| formula | space group | system | method | remark | result | observed |
|---|---|---|---|---|---|---|
| Y2SiWO8 | I-4 | +1.5% uniaxial strain along [001], other dimensions held | HSE06@PBE | - | calculated band-gap energy 4.70 eV | - |
| MnPdCo2 | No. 99 | +1.5% [001] uniaxial strain | PBE | - | lattice constant a 2.768 angstrom; cell length c 13.29 angstrom; crystallographic density D_x 9.102 g/cm³; ⟨d_NN⟩ 2.521 angstrom; shortest center-to-vertex distance in the Co coordination polyhedron 2.418 angstrom; largest Co–ligand distance in the first coordination shell 2.970 angstrom | - |
| rutile germanium dioxide | No. 136 | biaxially strained by +3% in the (001) plane | GW (G0W0@PBE) | - | calculated minimum direct band gap 2.820 eV | unstrained GeO2 (rutile, P42/mnm): optical gap = 5.35 eV (direct-allowed transition) |
| AuScZn2 | No. 225 | - | PBEsol | - | density of electronic states g(E) within roughly 0.2 eV on either side of the Fermi level 0.305 states/eV per atom; mean Fermi speed 6.585 10⁵ m/s | - |
| rock-salt lithium chloride | No. 225 | biaxially strained by +0.8% in the (110) plane | PBEsol | - | volume 16.4 A^3/atom | unstrained LiCl (Fm-3m): volume = 17.00 Å³/atom (diffraction) |
| InAl2Sb3 | No. 156 | - | WC | - | volume 30.9 A^3/atom | - |
| YNdO3 | No. 156 | under 4 GPa | PBE | - | ΔV/V -3.004 % | - |
| Li8GeO6 | No. 148 | - | SevenNet-l3i5+D3(BJ) (machine-learned potential) | - | second-order elastic constant C44 80.21 GPa; ν (Hill average) 0.231; longitudinal wave velocity of the polycrystalline aggregate 7.854 km s⁻¹; speed of sound (shear waves, polycrystal) 4.643 km s⁻¹; elastic Debye temperature θ_D 767.2 K | - |
| Mg5Zn2O7 | No. 139 | +2.4% [001] uniaxial strain | PBE | - | electron effective mass 0.29 mₑ | - |
| Cs2PbCdCl6 | No. 123 | biaxially strained by +0.5% in the (001) plane | WC | - | calculated band-gap energy 1.16 eV | - |
| Li4Fe4As3Bi | No. 99 | spins antiparallel between neighbouring (100) planes | AM05 | - | density of electronic states g(E) within roughly 0.4 eV on either side of the Fermi level 0.535 states/eV per atom; highest spin magnetic moment among all atomic sites 1.555 μ_B; energy difference E − E(FM start) -70.72 meV per Fe atom | - |
| ZrGe2SiO8 | No. 156 | - | PBEsol | - | ΔH_f -2.27 eV/atom | - |
| Cd4Zn2S3Se3 | No. 156 | - | LDA | - | calculated minimum direct band gap 0.554 eV | - |
| Ge4SSe3 | Pmm2 | at 3 GPa | rev-vdW-DF2 | - | volume 20.9 A^3/atom | - |
| LuBiAl2O6 | No. 123 | - | PBE | - | calculated band-gap energy 2.47 eV | - |
| fluorite calcium fluoride | - | - | HSE03 | - | calculated band-gap energy 9.21 eV | band gap = 12.6 eV |
| Ta2NbCN2 | Imm2 | - | PET-OMat-S (machine-learned potential) | - | ΔH_f -0.88 eV/atom | - |
| Y3TlZnP4 | No. 215 | under 3 GPa | PET-OMAD-S (machine-learned potential) | - | volume 27.1 A^3/atom | - |
| cristobalite-type boron phosphate | No. 82 | - | HSE06@PBE | - | calculated band-gap energy 9.42 eV | - |
| InSc2AlN4 | No. 115 | biaxially strained by -0.75% in the (001) plane | PBEsol | - | electron effective mass 0.31 mₑ | - |
| GaAlNP | No. 156 | under biaxial strain of +1.6% in the (0001) plane, other dimensions fixed | r²SCAN | - | lowest q = 0 optical phonon frequency ν_opt (minus sign if imaginary) 81.03 cm-1 | - |
| BC2As | No. 25 | - | PBEsol | - | density of electronic states g(E) within roughly 0.2 eV on either side of the Fermi level 0.019 states/eV per atom | - |
| GaAlAsSb | No. 25 | - | PET-OMat-S (machine-learned potential) | without LO-TO splitting | highest optical phonon frequency at Γ 330 cm-1 | - |
| KNaMgF4 | I4mm | - | revPBE+D3(BJ) | - | electron effective mass 0.57 mₑ | - |
| BaCaF4 | R-3m | +2% biaxial strain in the (0001) plane | PET-MAD-S 1.6 (machine-learned potential) | - | E_strained − E_unstrained 4.534 meV per atom; ⟨σ_∥⟩ (tension positive) 2.137 GPa | - |
| BiInGa2O6 | P-3m1 | - | RPBE | - | calculated minimum direct band gap 1.823 eV | - |
| Mg3CdZn2S6 | P3m1 | - | MACE-MPA-0+D3(BJ) (machine-learned potential) | - | second-order elastic constant C44 14.80 GPa; ν (Hill average) 0.364; longitudinal wave velocity of the polycrystalline aggregate 5.299 km s⁻¹; speed of sound (shear waves, polycrystal) 2.447 km s⁻¹; elastic Debye temperature θ_D 293.5 K | - |
| α-Ti | P63/mmc | +1% uniaxial strain along [1-100] | LDA | - | density of electronic states g(E) within roughly 0.2 eV on either side of the Fermi level 1.061 states/eV per atom; E_strained − E_unstrained 0.453 meV per atom; uniaxial stress (tension positive) 0.868 GPa | - |
| RuFeZn2 | No. 123 | under 6 GPa | PBE | doubtful | total magnetic moment per atom 0.80 μB per atom | - |
| TiZrS4 | No. 156 | -0.75% [11-20] uniaxial strain | WC | doubtful: the gap is so narrow that the bands may be inverted | electron effective mass 0.94 mₑ | - |
| RuFe2Pd | No. 123 | under biaxial strain of +1.5% in the (100) plane, other dimensions fixed | PBEsol | not the ground state | density of electronic states g(E) within roughly 0.2 eV on either side of the Fermi level 1.575 states/eV per atom; spin polarization near the Fermi level -27.98 %; highest spin magnetic moment among all atomic sites 2.901 μ_B; E_strained − E_unstrained 6.163 meV per atom; ⟨σ_∥⟩ (tension positive) 5.199 GPa | - |
| Ge2ScGaTe5 | No. 156 | - | LDA | - | density of electronic states g(E) within roughly 0.2 eV on either side of the Fermi level 0.361 states/eV per atom | - |